DFT results

## calcite-type magnesium carbonate
r²SCAN+rVV10 results
G (polycrystalline average): 74.0 GPa
polycrystalline elastic modulus E: 185 GPa
isotropic Poisson ratio ν: 0.247
elastic stiffness constant C11: 277 GPa
elastic stiffness constant C12: 78.9 GPa
elastic stiffness constant C13: 64.3 GPa
experiment: shear modulus = 68 GPa (Voigt-Reuss-Hill average of ultrasonic constants), Young's modulus = 169.7 GPa (magnesite), Poisson's ratio = 0.25, C11 = 260.3 GPa (Brillouin spectroscopy), C12 = 76 GPa (Brillouin scattering), C13 = 58.8 GPa (ultrasonic)

## nickel orthosilicate spinel
vdW-DF3-opt2 results
G (polycrystalline average): 90.6 GPa
polycrystalline elastic modulus E: 238 GPa
isotropic Poisson ratio ν: 0.314
elastic stiffness constant C11: 345 GPa
elastic stiffness constant C12: 147 GPa
elastic stiffness constant C13: 147 GPa
experiment: shear modulus = 106 GPa (spinel, single crystal, 298 K), C11 = 366 GPa (spinel, single crystal, 298 K), C12 = 155 GPa (single crystal, 293 K, Brillouin spectroscopy); Ni2SiO4 (olivine, Pnma): Poisson's ratio = 0.29 (single crystal, 298 K, Hill average of single-crystal constants, Brillouin scattering)

## stibnite-type bismuth sulfide
DFT (LDA) results
G (polycrystalline average): 24.2 GPa
polycrystalline elastic modulus E: 61.8 GPa
isotropic Poisson ratio ν: 0.278
elastic stiffness constant C11: 63.5 GPa
elastic stiffness constant C12: 31.2 GPa
elastic stiffness constant C13: 27.0 GPa
experiment: Young's modulus = 41.5 GPa

## δ-dinickel silicide
LAK results
G (polycrystalline average): 64.8 GPa
polycrystalline elastic modulus E: 174 GPa
isotropic Poisson ratio ν: 0.346
elastic stiffness constant C11: 184 GPa
elastic stiffness constant C12: 154 GPa
elastic stiffness constant C13: 152 GPa
experiment: Young's modulus = 160.88 GPa

## B1 lead telluride
HSEsol results
G (polycrystalline average): 28.9 GPa
polycrystalline elastic modulus E: 71.8 GPa
isotropic Poisson ratio ν: 0.241
elastic stiffness constant C11: 129 GPa
elastic stiffness constant C12: 4.7 GPa
elastic stiffness constant C13: 4.7 GPa
experiment: shear modulus = 21.1 GPa (300 K, from measured sound speeds, ultrasonic pulse-echo), Young's modulus = 56 GPa (cubic, polycrystal, 293 K), Poisson's ratio = 0.26, C11 = 107.2 GPa (302 K, ultrasonic pulse-echo), C12 = 4.38 GPa (10 K, measured by Houston et al.)

## nickel orthovanadate in #64
DFT-r2SCAN results
G (polycrystalline average): 72.0 GPa
polycrystalline elastic modulus E: 186 GPa
isotropic Poisson ratio ν: 0.288
elastic stiffness constant C11: 234 GPa
elastic stiffness constant C12: 96.7 GPa
elastic stiffness constant C13: 97.7 GPa

## half-Heusler zirconium nickel tin in #216
rVV10 results
G (polycrystalline average): 70.0 GPa
polycrystalline elastic modulus E: 175 GPa
isotropic Poisson ratio ν: 0.253
elastic stiffness constant C11: 222 GPa
elastic stiffness constant C12: 66.4 GPa
elastic stiffness constant C13: 66.4 GPa
experiment: shear modulus = 85 GPa (half-Heusler, isotropic polycrystal, printed as c44, RUS), Young's modulus = 187.7 GPa (half-Heusler, polycrystal, hot-pressed, RUS), Poisson's ratio = 0.262 (half-Heusler, polycrystal, PECS sintered)

## potassium tetracyanozincate in #227
r²SCAN+D4 results
G (polycrystalline average): 4.15 GPa
polycrystalline elastic modulus E: 11.7 GPa
isotropic Poisson ratio ν: 0.404
elastic stiffness constant C11: 28.0 GPa
elastic stiffness constant C12: 16.5 GPa
elastic stiffness constant C13: 16.5 GPa

## rock-salt barium selenide in #225
vdW-DF-cx results
G (polycrystalline average): 22.7 GPa
polycrystalline elastic modulus E: 57.3 GPa
isotropic Poisson ratio ν: 0.262
elastic stiffness constant C11: 95.9 GPa
elastic stiffness constant C12: 12.2 GPa
elastic stiffness constant C13: 12.2 GPa

## half-Heusler ZrCoSb
HSE06+D3 results
G (polycrystalline average): 102 GPa
polycrystalline elastic modulus E: 254 GPa
isotropic Poisson ratio ν: 0.252
elastic stiffness constant C11: 344 GPa
elastic stiffness constant C12: 84.0 GPa
elastic stiffness constant C13: 84.0 GPa
experiment: Young's modulus = 207 GPa (half-Heusler, polycrystal, spark plasma sintered, PEM)

## calcium fluoride in #225
vdW-DF3-opt2 results
G (polycrystalline average): 42.0 GPa
polycrystalline elastic modulus E: 108 GPa
isotropic Poisson ratio ν: 0.289
elastic stiffness constant C11: 166 GPa
elastic stiffness constant C12: 45.7 GPa
elastic stiffness constant C13: 45.7 GPa
experiment: shear modulus = 44.4 GPa (fluorite), Young's modulus = 111 GPa (polycrystal, coarse-grained), Poisson's ratio = 0.28 (polycrystal, hot forged), C11 = 164.2 GPa (298 K, adiabatic), C12 = 46 GPa (cubic, single crystal, 298 K)

## Cs in Im-3m
r²SCAN+rVV10 results
G (polycrystalline average): 0.730 GPa
polycrystalline elastic modulus E: 1.95 GPa
isotropic Poisson ratio ν: 0.336
elastic stiffness constant C11: 2.4 GPa
elastic stiffness constant C12: 1.8 GPa
elastic stiffness constant C13: 1.8 GPa
experiment: shear modulus = 0.65 GPa (bcc, 298 K), Young's modulus = 1.7 GPa (bcc, 300 K, annealed), Poisson's ratio = 0.295 (bcc, 298 K), C11 = 2.47 GPa (bcc), C12 = 2.1 GPa (bcc, 298 K)

## Bi12GeO20 in #197
revTPSS results
G (polycrystalline average): 33.8 GPa
polycrystalline elastic modulus E: 85.1 GPa
isotropic Poisson ratio ν: 0.261
elastic stiffness constant C11: 124 GPa
elastic stiffness constant C12: 27.3 GPa
elastic stiffness constant C13: 27.3 GPa
experiment: shear modulus = 32 GPa, Young's modulus = 82 GPa, Poisson's ratio = 0.28, C11 = 128 GPa (single crystal, constant electric field), C12 = 30.5 GPa (single crystal, 300 K)

## RbTi2(PO4)3 in #167
r²SCAN0 results
G (polycrystalline average): 67.5 GPa
polycrystalline elastic modulus E: 175 GPa
isotropic Poisson ratio ν: 0.292
elastic stiffness constant C11: 195 GPa
elastic stiffness constant C12: 80.8 GPa
elastic stiffness constant C13: 120 GPa

## titanite-type CaSi2O5
r²SCAN+rVV10 results
G (polycrystalline average): 68.5 GPa
polycrystalline elastic modulus E: 183 GPa
isotropic Poisson ratio ν: 0.335
elastic stiffness constant C11: 284 GPa
elastic stiffness constant C12: 93.4 GPa
elastic stiffness constant C13: 98.2 GPa

## GdAl2 in #227
r²SCAN0 results
G (polycrystalline average): 69.0 GPa
polycrystalline elastic modulus E: 162 GPa
isotropic Poisson ratio ν: 0.174
elastic stiffness constant C11: 186 GPa
elastic stiffness constant C12: 31.3 GPa
elastic stiffness constant C13: 31.3 GPa
experiment: C11 = 161 GPa, C12 = 34.92 GPa (4 K, measured elastic constants)